compound, space group, case, theory, remark, result, observed
Nb2VMo, Fm-3m, -, MS0, -, V/N 16.1 Å3/atom, -
Hf2TiO6, P-31m, -, WC, -, formation energy -3.35 eV atom⁻¹, -
ordered NbAs0.25P0.75, C2, -, r²SCAN, -, formation energy -1.02 eV atom⁻¹, -
tantalum(V) oxide, Pmmn, -1.5% axial strain in the [010] direction, r2SCAN+rVV10, -, computed direct band gap 3.542 eV, "unstrained Ta2O5 (Amm2): band gap = 4.0 eV (powder, diffuse reflectance)"
AgBaGe3, I4mm, -, r²SCAN, -, lowest q = 0 optical phonon frequency ν_opt (minus sign if imaginary) 80.69 1/cm, -
Cd2BeO3, Imm2, -2.4% biaxial (001) strain at constant perpendicular cell length, r²SCAN, -, computed E_g 0.97 eV, -
SnMg3S4, P4/mmm, +3.6% shear deformation between [100] and [001], WC, -, density of electronic states g(E) within roughly 0.2 eV on either side of the Fermi level 0.022 states/eV per atom, -
Nb3Mo2Pd, P4/mmm, -, r²SCAN, -, formation energy -0.14 eV atom⁻¹, -
YAs2P, Pm, -, PET-OMat-S (machine-learned potential), -, V/N 21.3 Å3/atom, -
InB3N4, Pm, -, RPA@r2SCAN, -, formation energy -0.51 eV atom⁻¹, -
Na8SF6, R-3, -, r²SCAN, -, lowest q = 0 optical phonon frequency ν_opt (minus sign if imaginary) 66.56 1/cm, -
Cs2KInI4, P2/m, -, mBEEF, -, electron band mass 0.68 m₀, -
TiNbWAl, Cmm2, -, r²SCAN, -, V/N 16.5 Å3/atom, -
In2Ga2TeS3Se2, P1, -, MACE-MPA-0 (machine-learned potential), without LO-TO splitting, highest Γ-point phonon frequency 347 1/cm, -
Cd4SSe2Te, P-4m2, -, PBEsol+D3(BJ)-ATM, -, formation energy -0.48 eV atom⁻¹, -
Ti2Nb2GeSi, P4mm, -, HSE, -, V/N 15.9 Å3/atom, -